First-principles data

With r²SCAN, we obtain for CaN2Sn2 (#164) a volume per atom of 18.4 Å^3/atom.
Calculations on CuSnTh (#187) with GGA-PBEsol yield a volume per atom of 23.0 Å^3/atom.
Calculations on F4H3NO (#160) with r2SCAN+rVV10 yield a volume per atom of 12.3 Å^3/atom.
Calculations on PtSnZn (#216) with DFT-LDA yield a volume per atom of 18.8 Å^3/atom.
Calculations on KBSe2 (C2/c) with r2SCAN+rVV10 yield a volume per atom of 24.6 Å^3/atom.
Calculations on CuGaSe4Sn (#82) with r²SCAN yield a volume per atom of 25.1 Å^3/atom.
With r²SCAN, we obtain for BeSiTi (#187) a volume per atom of 12.6 Å^3/atom.
Calculations on NbO2F (P-6m2) with GGA-PBEsol yield a volume per atom of 16.3 Å^3/atom.
With r²SCAN, we obtain for Ca2InPd2 (#15) a volume per atom of 22.9 Å^3/atom.
With r²SCAN, we obtain for BaGe2Rh2 (#139) a volume per atom of 21.4 Å^3/atom.
Calculations on Hg2SiSBr3 (P-1) with r2SCAN+rVV10 yield a volume per atom of 29.3 Å^3/atom.
With r²SCAN, we obtain for Cs2O5Ti2 (#12) a volume per atom of 18.0 Å^3/atom.
Calculations on H4PtSr2 (#139) with GGA-PBEsol yield a volume per atom of 15.5 Å^3/atom.
Calculations on FLaSe (#194) with r²SCAN yield a volume per atom of 21.2 Å^3/atom.
As measured, Li2O4Te (P4122) has a volume of 10.82 Å³/atom (diffraction). Calculations on Li2O4Te (#91) with r²SCAN yield a volume per atom of 10.8 Å^3/atom.
Calculations on AgC2O6Rh (#163) with r2SCAN+D4 yield a volume per atom of 10.8 Å^3/atom.
Calculations on Na3TlBr3Cl (Pm-3m) with r2SCAN+rVV10 yield a volume per atom of 28.8 Å^3/atom.
Calculations on AsO6Sb3 (#2) with r2SCAN+rVV10 yield a volume per atom of 16.6 Å^3/atom.
Calculations on LiNa2NbO4 (#13) with r²SCAN yield a volume per atom of 11.0 Å^3/atom.
Calculations on δ-B2H8Mg with r²SCAN yield a volume per atom of 8.6 Å^3/atom.
With r2SCAN+rVV10, we obtain for LaNaSe2 (#166) a volume per atom of 28.0 Å^3/atom.
With r²SCAN, we obtain for K2RhInH6 (Fm-3m) a volume per atom of 13.2 Å^3/atom.
With r²SCAN, we obtain for TlAgMg2Te3 (P3m1) a volume per atom of 32.2 Å^3/atom.
With r2SCAN+rVV10, we obtain for CaLiN2Sc (#36) a volume per atom of 13.2 Å^3/atom.
With r²SCAN, we obtain for Al5BMg2Pt2 (#127) a volume per atom of 15.9 Å^3/atom.
When B4C4Nb7 (Immm) is measured, the volume is 10.91 Å³/atom (diffraction). Calculations on B4C4Nb7 (#71) with r2SCAN+rVV10 yield a volume per atom of 10.9 Å^3/atom.
Calculations on BeCaMgN2 (#107) with r²SCAN yield a volume per atom of 12.8 Å^3/atom.
As measured, ScCo2Sn (Fm-3m) has a volume of 14.81 Å³/atom (diffraction). With r²SCAN, we obtain for ScCo2Sn (Fm-3m) a volume per atom of 15.0 Å^3/atom.
With r2SCAN+rVV10, we obtain for Ca6N3P (#146) a volume per atom of 19.6 Å^3/atom.
Calculations on GeI4Li2 (#63) (treated as non-magnetic) with r²SCAN yield a volume per atom of 32.4 Å^3/atom.
When LiBaSb (P63/mmc) is measured, the volume is 31.22 Å³/atom (293 K, diffraction). Calculations on LiBaSb (P63/mmc) with r²SCAN yield a volume per atom of 32.1 Å^3/atom.
With r²SCAN, we obtain for NiSnSe (Pca21) a volume per atom of 18.6 Å^3/atom.